First-principles data

ZnBe2Se3 (Imm2) by TASK -> excess of the minimum direct energy gap over Eg (DFT, TASK functional) 0.17 eV
Ni3YSi2 (Imma), (101) facet, spin polarization neglected by DFT-r2SCAN -> γ_surf 1.6 J/m²
HgAg2SiTe4 (I-42m) by r²SCAN with spin-orbit coupling -> E_inv (r2SCAN, negative for inverted bands) 0.15 eV
RhSbSe (P213) by DFT-HSE06 -> theoretical electronic band gap 1.2 eV
L21 AlTaCo2 by DFT-r2SCAN -> total magnetic moment per atom 0.5 Bohr magnetons per atom; vs observed: saturation moment per atom 0.375 μB
SmSbTe (P4/nmm) by Meep, on r²SCAN -> extinction ratio of the wire grid at 365 nm 30.1 dB, transmittance of the wire-grid polariser at a wavelength of 365 nm 65 %
SnInAgS4 (Imma), (110) facet by DFT-r2SCAN -> γ_surf 0.4 J/m²
IrGd (Cmcm) by DFT-r2SCAN -> bulk modulus 107 GPa
WMg3O6 (R-3) by r²SCAN+U -> total magnetic moment per atom 0.0 Bohr magnetons per atom
Lu3CuO6 (P-1) by phonons at Γ and the response to a field (r²SCAN+U) -> ε_static as supplied to AMSET 16.5, effective PO phonon energy ħω_PO 48 meV
Sn2CdMgAs4 (I-4) by r²SCAN+rVV10 -> total magnetic moment per atom 0.0 Bohr magnetons per atom
NiSc3C4 (Immm) by r²SCAN, harmonic -> highest lattice vibrational frequency from the r2SCAN meta-GGA 1039 cm⁻¹, softest cell-doubling zone-boundary phonon in r2SCAN (imaginary frequencies given as negative) 125 cm⁻¹, high-to-low edge ratio of the lowest-lying vibrational band gap at the r2SCAN level (1 if no gap opens) 1.1, volumetric lattice heat capacity CV/V at 298 K from r2SCAN harmonic phonons 2.714 MJ/(m³·K)
In6PtK (P4/mmm), (001) facet by DFT-r2SCAN -> vacuum work function 2.8 eV
kesterite copper zinc germanium sulfide (I-4), temperature: 600, bands: hse06, carriers: electrons, doping: 19 by derived from AMSET without the carriers' screening of phonons (r²SCAN's bands fitted to HSE06's, with spin-orbit coupling), and from the phonons' Boltzmann equation (r²SCAN) -> peak n-type ZT at 600 K with the lattice thermal conductivity scaled from 300 K 0.108
CaGe2O5 (P-1) by DFT-r2SCAN -> total magnetic moment per atom 0.0 Bohr magnetons per atom
In2Ba3P4 (C2/c) by strained cells' levels (r²SCAN, without spin-orbit coupling) -> deformation potential E_def of the valence band 1.9 eV
FeC3O3S (P-1) by DFT-r2SCAN -> shear modulus 3 GPa, Young modulus 7 GPa
MgHgTe2 (I-42d), temperature: 600, bands: hse06, carriers: holes, doping: 19 by r²SCAN's bands fitted to HSE06's (with spin-orbit coupling) -> Eg used (HSE06+SOC) 1.29 eV
CrMgLuS4 (Imma) by DFT-HSE06 -> theoretical direct gap Eg^dir 2.59 eV, theoretical SOC-corrected band gap 2.40 eV
GaCd2AgS4 (Pmn21) by derived from AMSET without the carriers' screening of phonons (r²SCAN's bands fitted to HSE06's, with spin-orbit coupling), and from the phonons' Boltzmann equation (r²SCAN) -> peak n-type ZT at 600 K with the lattice thermal conductivity scaled from 300 K 0.204
antifluorite dipotassium oxide (Fm-3m) by DFT-r2SCAN -> theoretical density 2.43 g/cc, decomposition energy ΔEd (compound minus competing phases) -194 meV per atom, cohesive energy (E_coh) 2.68 eV atom⁻¹; vs observed: density 2.32 g/cm³ (cubic, 293 K, listed as specific gravity), cohesive energy 2.72 eV per atom (heats of formation)
chalcopyrite magnesium germanium arsenide by a fit to the RPA's screening (on r²SCAN's bands) -> range-separation parameter 1.14 Å⁻¹
TiHfSb (I4/mmm), (110) facet by DFT-r2SCAN -> γ_surf 1.4 J/m²
CaNbO3 (Pnma) by DFT-r2SCAN -> intrinsic London penetration depth from r²SCAN, with any correction for spin-orbit coupling 56 nm, clean-limit coherence length (r2SCAN, with any SOC correction) 3171 nm, product λ⟨ω²⟩ of EPC constant and mean square phonon frequency in r2SCAN, with any SOC correction 654 meV², r2SCAN logarithmically averaged phonon energy ħω_log, with the spin-orbit coupling correction if any 34.1 meV
Zr5O2N5 (C2/m) by DFT-r2SCAN -> mean atomic volume 12 A^3/atom
BiAuLi (F-43m) by DFT-r2SCAN -> total magnetic moment per atom 0.0 Bohr magnetons per atom
In2HgO4 (Fd-3m), (100) facet by DFT-r2SCAN -> ionization potential 6.0 eV
Sc3Sb2Se (C2/m) by r²SCAN, from the optical spectrum -> intraband plasma energy ħω_p 3.69 eV
SnMo3Nb3Ge (R3), (2-1-13) facet by DFT-r2SCAN -> γ_surf 2.4 J/m²
indium monoselenide (P63mc), temperature: 600, bands: hse06, carriers: electrons, doping: 19 by strained cells' stresses (r²SCAN+rVV10) -> longitudinal elastic constant supplied to AMSET 48 GPa
In5Pt2Sc4 (Pbam), (100) facet by DFT-r2SCAN -> γ_surf 0.8 J/m²
Ti3Si (P42/n) by DFT-PBEsol -> total magnetic moment per atom 0.0 Bohr magnetons per atom